Computed values

With HSE06, we obtain for Ca2PtAu3 (space group R-3m) a density of states within about 0.2 eV of the Fermi level of 0.355 states/eV per atom.
With PET-OMat-S (machine-learned potential), we obtain for Ti2NP (space group P6_3/mmc) a volume of 12.3 Å³ per atom.
Calculations on ordered In0.25Al0.75Sb0.25As0.75 (space group Pm) with HSE06 yield a calculated band gap of 1.37 eV.
With PBEsol, we obtain for SrZnTeO5 (space group C2/c) a mean electronic relative permittivity of 4.033 and a long-wavelength refractive index (mean over directions) of 2.008.
Calculations on HgSc2Se2Te2 (space group C2) (+3% biaxial strain in the (001) plane, other dimensions held) with N12 yield a calculated band gap of 0.98 eV.
With r2SCAN, we obtain for CsAlS2 (space group C2/c) a mean electronic relative permittivity of 3.254 and a long-wavelength refractive index (mean over directions) of 1.804.
Calculations on Tl2HSBr (space group P2_1/m) (+1% uniaxial strain along [100]) with r2SCAN yield a lowest optical phonon at the zone centre (negative if imaginary) of 23.92 cm⁻¹, a mean electronic relative permittivity of 5.600 and a long-wavelength refractive index (mean over directions) of 2.366.
With PBEsol, we obtain for ScAgSSe (space group R3m) a hole mass (harmonic mean over directions) of 0.360 m_e, a shear modulus (Hill average) of 20.55 GPa, a Young's modulus (Hill average) of 56.37 GPa, an elastic constant C11 of 99.85 GPa and an elastic constant C12 of 44.90 GPa.
Calculations on CdHg3Zn2Se6 (space group P1) with CAM-B3LYP yield a calculated band gap of 3.08 eV.
Calculations on PdFeOTe (space group P4/nmm) with MACE-MPA-0 (machine-learned potential) (remark: doubtful: this method may have relaxed the cell to another structure than the given one; without LO-TO splitting) yield a highest zone-center phonon frequency of 478 cm⁻¹.
Calculations on AuGa2 (space group C2/c) (on the lattice of AuSn2) with PBEsol yield a density of states within about 0.2 eV of the Fermi level of 0.425 states/eV per atom, a Drude plasma energy (mean over directions) of 6.362 eV and a resistivity times mean free path, ρλ (mean over directions) of 12.58 10⁻¹⁶ Ω m².
With PBEsol, we obtain for Sn3Ge4C (space group P3m1) (-1% uniaxial strain along [0001]) a calculated band gap of 0.00 eV.
With r2SCAN, we obtain for GdIrSi3 (space group I4mm) a volume of 17.2 Å³ per atom.
Calculations on W2Se3Te (space group P3m1) (-3% biaxial strain in the (0001) plane) with r2SCAN+rVV10 yield a lattice constant a of 3.255 Å, a lattice constant c of 13.61 Å, a density of 9.733 g/cm³, a mean distance to the nearest neighbour of 2.548 Å, a shortest distance from Te to its first shell of neighbours of 2.693 Å and a longest distance from Te to its first shell of neighbours of 2.693 Å.
Calculations on TlPbTeBr (space group R3m) (on the lattice of TlPbTeCl) with r2SCAN yield a calculated smallest direct gap of 1.123 eV.
Calculations on Na2MnSnS4 (space group I-4) with PET-OMat-S (machine-learned potential) yield a volume of 26.1 Å³ per atom.
With r2SCAN, we obtain for Co3NiSi8 (space group Pm-3m) (+4.5% biaxial strain in the (110) plane) an electron-phonon coupling constant λ of 0.424 and an electrons' mean free path at 300 K of 9.998 nm.
With SevenNet-0 (machine-learned potential), we obtain for MoNiGe (space group P-6m2) a formation energy of -0.17 eV per atom.
Calculations on In3SeS (space group P2/m) with HSE06 (remark: without LO-TO splitting) yield a highest zone-center phonon frequency of 226 cm⁻¹.
Calculations on BeS (space group P42/mnm) with B3PW91 yield a calculated band gap of 4.72 eV. In the lab, BeS (F-43m) shows a band gap of 5.5 eV.
Calculations on MgZnO2 (space group P4/mmm) (at 5 GPa) with DD-r2SCANH yield a calculated band gap of 4.73 eV. Measurements on MgZnO2 (alloy, P63mc) find a band gap of 4.5 eV (film).
Calculations on ordered Mg0.5Zn0.5Se0.25Te0.75 (space group P-4m2) with PBEsol (remark: without LO-TO splitting) yield a highest zone-center phonon frequency of 308 cm⁻¹.
Calculations on YAlO3 (space group Imma) (-3% uniaxial strain along [100]) with r2SCAN yield a lowest optical phonon at the zone centre (negative if imaginary) of 87.62 cm⁻¹, a mean electronic relative permittivity of 3.938 and a long-wavelength refractive index (mean over directions) of 1.984. Experiment gives unstrained YAlO3 (Pnma) a refractive index of 1.95 (single crystal, at 370 nm, Ce-activated). Experiment gives unstrained YAlO3 (orthorhombic distorted perovskite (Pbnm), Pnma) an electronic permittivity of 3.677 (single crystal, along a, 300 K, spectroscopic ellipsometry).
Calculations on BaCu2In (space group R-3m) (on the lattice of BaPt2In) with LDA yield a density of states within about 0.2 eV of the Fermi level of 0.600 states/eV per atom and a mean Fermi velocity of 5.024 10⁵ m/s.